First-principles data

According to r2SCAN+SOC, MoIr5 (Cmmm) (at 12 GPa) has a DOS within ~0.2 eV of EF of 0.666 states/eV per atom.
At the DFT (PBEsol) level, CsTlHfF6 (P312) shows a VRH shear modulus G of 5.36 GPa, a Hill-averaged Young's modulus of 14.42 GPa, an elastic stiffness constant C11 of 33.58 GPa, an elastic stiffness constant C12 of 25.03 GPa and an elastic stiffness constant C13 of 10.02 GPa.
At the DFT (PBEsol) level, Na2BaSrAs2 (P-4m2) shows a Debye temperature (elastic) of 203.5 K.
According to DFT (PBEsol), BaMgO2 (P4/nmm) has a static εr of 22.3.
At the HSEsol level, AlNbMo4 (P-3m1) shows a DOS within ~0.2 eV of EF of 0.581 states/eV per atom, a VRH shear modulus G of 83.91 GPa, a Hill-averaged Young's modulus of 225.3 GPa, an elastic stiffness constant C11 of 374.1 GPa, an elastic stiffness constant C12 of 203.9 GPa and an elastic stiffness constant C13 of 148.4 GPa.
According to r2SCAN+D3(BJ)-ATM, SrTiSi2O7 (Cmcm) (+1.5% [001] uniaxial strain) (remark: without LO-TO splitting) has a highest-frequency Γ mode without LO–TO splitting of 1256 cm-1.
According to HSE12s, SrCuO2 (Cmcm) (+2.4% shear strain between [010] and [001]) has a DOS within ~0.2 eV of EF of 0.131 states/eV per atom, an E(ε) − E(0) of 2.113 meV per atom and a shearing stress (τ) of 1.996 GPa.
At the mBJ level, ZnGa2SnN4 (I-4) shows a me* of 0.19 m0.
According to HSE06 hybrid DFT, Sn2SSeTe2 (P3m1) has a DOS within ~0.2 eV of EF of 0.203 states/eV per atom.
At the HSE06 hybrid DFT level, Pb2ZnS3 (Cmcm) shows an E_f of -0.54 eV/atom.
According to r2SCAN+SOC, kesterite BeCu2SnS4 has an E_f of -0.64 eV/atom.
At the PET-OMat-S (machine-learned potential) level, cotunnite HfO2 (Pnma) shows a cell volume per atom of 10.0 Å³/atom. In experiments on HfO2 (P21/c), the volume is 11.53 Å³/atom (diffraction).